In2 S1 Se1 (R3m), two-dimensional (2D) nanosheet, 4 layers / r2SCAN+D3(BJ) (remark: doubtful) / conduction band minimum below the vacuum level: 5.0 eV
Mg1 S5 Zn4 (Imm2) / r2SCAN+D3(BJ)-ATM / formation energy from the elements: -1.2 eV atom⁻¹
Al1 Cu2 In1 O8 Sn2 (C2/m) / DFT (PBEsol) / formation energy from the elements: -1.5 eV atom⁻¹
Mg4IBr7, sheet / DFT-LDA / conduction band minimum below the vacuum level: 2.7 eV
As1 Rh4 Sb1 (R-3m) / DFT (PBEsol) / formation energy from the elements: -0.3 eV atom⁻¹
Fe1 O4 Sr2, film, in (001) orientation,, about 12 Å thick (on the ordered crystal's own axes), with Mg for the outermost Sr / DFT (PBE) / theoretical bandgap energy: 0.0 eV
L12 PtFe3 (Pm-3m), (111) surface, 6.5 Å film / DFT (PBE) / average nearest-neighbor distance: 2.620 angstrom / slab thickness between the outermost nuclei: 4.342 angstrom / shortest interatomic distance: 2.605 angstrom
MgCdZn2O4 (Amm2), (010) surface, 12.0 Å film / r2SCAN meta-GGA / average nearest-neighbor distance: 1.947 angstrom / slab thickness between the outermost nuclei: 10.66 angstrom / shortest interatomic distance: 1.887 angstrom
hexagonal CdS(11-20) slab, 8.3 Å film / PET-MAD-S 1.6 (machine-learned potential) / surface energy σ: 0.4 J/m²
Ba1 Ca1 O4 Ru1 (I4mm) / DFT (PBE) / net spin moment: 0.1 μB/atom
As4 Br3 P3 (Cm) / PBE+D3(BJ) / formation energy from the elements: -0.1 eV atom⁻¹
Hf1 O4 Zr1 (Cmmm) / DFT (PBE) / volume per atom: 13 Å³ per atom
C1 N1 Zr2 (R-3m) / DFT (PBEsol) / average DOS within approximately ±0.4 eV of the Fermi level: 0.269 states/eV per atom
Al5PAs2Sb2 (Cm), Sn substituting for Sb (site 1 of 2), 1 in 6 / r2SCAN meta-GGA / theoretical widest band gap in the vicinity of the Fermi level: 0.638 eV / theoretical occupied-unoccupied gap: 0.000 eV
rock-salt NbC (Fm-3m) / DFT (PBEsol) / volume per atom: 11 Å³ per atom [measured: volume = 11.16 Å³/atom (diffraction)]
Si1 Ta2 (I4/mcm), germanium replacing silicon (Ge_Si), 1 in 8 / DFT-LDA / average DOS within approximately ±0.4 eV of the Fermi level: 0.592 states/eV per atom
Br1 N1 Na2 (P-6m2), neutral helium in an interstitial position (He_i), 32-atom cell, from the pure elements / PET-OMat-S (machine-learned potential) / E_f: 0.1 eV
rock-salt GaN(001) slab (Fm-3m), 8.5 Å film / DFT (PBE) / theoretical bandgap energy: 0.2 eV [measured: bulk GaN (2H, P63mc): band gap = 3.39 eV (direct)]
Al1 In3 N4(11-20) slab (P3m1), 8.6 Å film / DFT (PBE) / conduction band minimum below the vacuum level: 4.7 eV
B20 RhSn(001) slab, 5.1 Å film / PW91 / average DOS within approximately ±0.2 eV of the Fermi level: 0.532 states/eV per atom
CdI2-type MgBr2 (P-3m1) / PBE+D3(BJ) / ε(0): 6
Al1 In5 P6 (P-4m2), neutral missing phosphorus atom (v_P) (site 2 of 3), 24-atom cell / DFT (PBE) (remark: doubtful: the moment doesn't fit the electron count, so bands are partly filled on this k-mesh) / theoretical widest band gap in the vicinity of the Fermi level: 0.440 eV / theoretical occupied-unoccupied gap: 0.000 eV
Ge2 Mo1 Si2 W1 (Cmmm) / DFT (PBE) / average DOS within approximately ±0.2 eV of the Fermi level: 0.163 states/eV per atom
Mn1 O1, film, in (001) orientation,, about 11 Å thick, with Cu for the outermost Mn / DFT-LDA / average DOS within approximately ±0.2 eV of the Fermi level: 0.438 states/eV per atom / spin polarization near the Fermi level: 42.84 % / maximum spin magnetic moment on a single atom: 3.557 μB